| formula | symmetry | system | functional | remark | result | experiment |
|---|---|---|---|---|---|---|
| Ti5In3 | Cmmm | - | optB88-vdW | - | average DOS within approximately ±0.2 eV of the Fermi level 1.194 states/eV per atom | - |
| SnCd3Se4 | I4/mmm | -1% biaxial strain in the (001) plane | GGA-PBEsol | - | average DOS within approximately ±0.2 eV of the Fermi level 0.185 states/eV per atom; strain energy E_s 2.260 meV per atom; mean biaxial stress (tension positive) -1.420 GPa | - |
| Ti2TlN | R3m | - | optPBE-vdW | - | average DOS within approximately ±0.2 eV of the Fermi level 0.579 states/eV per atom; mean carrier speed at the Fermi energy 2.491 10⁵ m/s | - |
| Ti3Te | Pm-3n | +2% uniaxial strain along [001] | WC | - | average DOS within approximately ±0.2 eV of the Fermi level 1.529 states/eV per atom | - |
| A15 Nb3Ir | - | - | HSE | - | average DOS within approximately ±0.2 eV of the Fermi level 0.275 states/eV per atom | - |
| BaPd2Si2 | P4/nmm | - | r²SCAN | - | average DOS within approximately ±0.2 eV of the Fermi level 0.466 states/eV per atom; Hill shear modulus 25.87 GPa; E_VRH 64.89 GPa; elastic modulus C11 124.6 GPa; elastic modulus C12 21.90 GPa; elastic modulus C13 31.07 GPa | - |
| V4Au | Fmmm | - | GGA-PBEsol | - | average DOS within approximately ±0.2 eV of the Fermi level 1.116 states/eV per atom | - |
| Sc3In5 | Cmmm | - | HSE | - | average DOS within approximately ±0.2 eV of the Fermi level 0.455 states/eV per atom; Hill shear modulus 37.72 GPa; E_VRH 95.55 GPa; ν (Hill average) 0.267; longitudinal acoustic velocity (polycrystalline average) 4.270 km/s; aggregate shear-wave velocity V_S 2.408 km/s | - |
| ZrPt6Cu | P4/mmm | at a pressure of 16 GPa | HSE | - | average DOS within approximately ±0.2 eV of the Fermi level 0.558 states/eV per atom | - |
| CaLaPt2Si4 | Amm2 | - | N12 | - | average DOS within approximately ±0.2 eV of the Fermi level 0.383 states/eV per atom | - |
| scandium monotelluride (ScTe) | P63/mmc | +1% (0001) biaxial strain | LDA | - | average DOS within approximately ±0.2 eV of the Fermi level 0.532 states/eV per atom; strain energy E_s 1.296 meV per atom; mean biaxial stress (tension positive) 0.877 GPa | - |
| Ir3Pd2 | I4/mmm | - | MS-B86bl | - | average DOS within approximately ±0.2 eV of the Fermi level 1.344 states/eV per atom | - |
| AuAgPdSn | Ama2 | on the lattice of AuCuPdSn | r2SCAN+rVV10 | - | average DOS within approximately ±0.2 eV of the Fermi level 0.341 states/eV per atom | - |
| CoCuAl2 | Cmme | - | N12 | - | average DOS within approximately ±0.2 eV of the Fermi level 0.130 states/eV per atom | - |
| MnCo2Tl3 | P4/mmm | - | PBEsol+SOC | - | average DOS within approximately ±0.2 eV of the Fermi level 1.117 states/eV per atom; largest on-site spin moment 3.740 μB; highest atom-resolved orbital moment m_L in absolute value 0.106 μB | - |
| AgCu | R-3m | +1.5% axial strain in the [0001] direction | GGA-PBEsol | - | average DOS within approximately ±0.2 eV of the Fermi level 0.285 states/eV per atom; mean carrier speed at the Fermi energy 12.19 10⁵ m/s; strain energy E_s 1.893 meV per atom; applied uniaxial stress (σ > 0 for tension) 2.748 GPa | - |
| Hg3SnZnTe5 | R3m | on the lattice of Pb3SnZnTe5 | r²SCAN | doubtful: a control may not isolate what it is meant to, or may not be quite as described | average DOS within approximately ±0.2 eV of the Fermi level 0.254 states/eV per atom | - |
| PdPbI6 | R-3m | - | LAK | doubtful: the average over energy may be far from the value at the Fermi level itself, and can even change the other way | average DOS within approximately ±0.2 eV of the Fermi level 0.338 states/eV per atom | - |
| Au4Cu3 | Immm | - | HSEsol | - | average DOS within approximately ±0.2 eV of the Fermi level 0.190 states/eV per atom | - |
| Sn2Cd3Se3Te2 | R-3m | lattice fixed to that of Sn2Ge3Se3Te2 | r²SCAN | - | average DOS within approximately ±0.2 eV of the Fermi level 0.149 states/eV per atom | - |
| Ba2FePtO6 | Fm-3m | -0.8% (110) biaxial strain | r²SCAN | - | average DOS within approximately ±0.2 eV of the Fermi level 0.339 states/eV per atom; spin polarization ratio near the Fermi energy -88.85 %; largest on-site spin moment 3.955 μB; strain energy E_s 1.798 meV per atom; mean biaxial stress (tension positive) -2.514 GPa | - |
| AgAu2In | Cmc21 | - | HISS+SOC | - | average DOS within approximately ±0.2 eV of the Fermi level 0.220 states/eV per atom | - |
| Hf3Pt2CoAl3 | P-62m | - | GGA-PBEsol | - | average DOS within approximately ±0.2 eV of the Fermi level 0.532 states/eV per atom | - |
| Ag5Pd3Al | Imm2 | +2.4% (010) biaxial strain | r²SCAN | - | average DOS within approximately ±0.2 eV of the Fermi level 0.292 states/eV per atom; strain energy E_s 9.681 meV per atom; mean biaxial stress (tension positive) 3.962 GPa | - |
| YGa | Cmcm | - | r²SCAN | - | average DOS within approximately ±0.2 eV of the Fermi level 0.739 states/eV per atom; mean carrier speed at the Fermi energy 3.147 10⁵ m/s | - |
| Sc4PAsBi2 | P2/m | biaxially strained by -3% in the (010) plane, cell otherwise fixed | r2SCAN+rVV10 | - | average DOS within approximately ±0.2 eV of the Fermi level 0.204 states/eV per atom | - |
| Ta2CrFeRu2 | C2/m | +4.5% axial strain in the [100] direction | r2SCAN+rVV10 | doubtful | average DOS within approximately ±0.2 eV of the Fermi level 1.098 states/eV per atom; spin polarization ratio near the Fermi energy -14.89 %; largest on-site spin moment 2.580 μB | - |
| YCd2 | Cmcm | - | r²SCAN | - | average DOS within approximately ±0.2 eV of the Fermi level 0.518 states/eV per atom | - |
| Mn2Hf2CSi2 | I4/mmm | - | HSE | - | average DOS within approximately ±0.2 eV of the Fermi level 0.341 states/eV per atom; spin polarization ratio near the Fermi energy -32.95 %; largest on-site spin moment 3.413 μB | - |
| GeGa2Se4 | - | sheet | rev-vdW-DF2 | - | average DOS within approximately ±0.2 eV of the Fermi level 0.213 states/eV per atom | - |
| Fe2AlB2 MAB phase | - | - | HSE | - | average DOS within approximately ±0.2 eV of the Fermi level 0.141 states/eV per atom; spin polarization ratio near the Fermi energy 5.47 %; largest on-site spin moment 1.754 μB | ordered moment = 1.19 μB (powder, for Fe, 2 K, saturation magnetization per Fe atom) |
| Nb4Sn3 | I4/mmm | - | r²SCAN | - | average DOS within approximately ±0.2 eV of the Fermi level 0.613 states/eV per atom | - |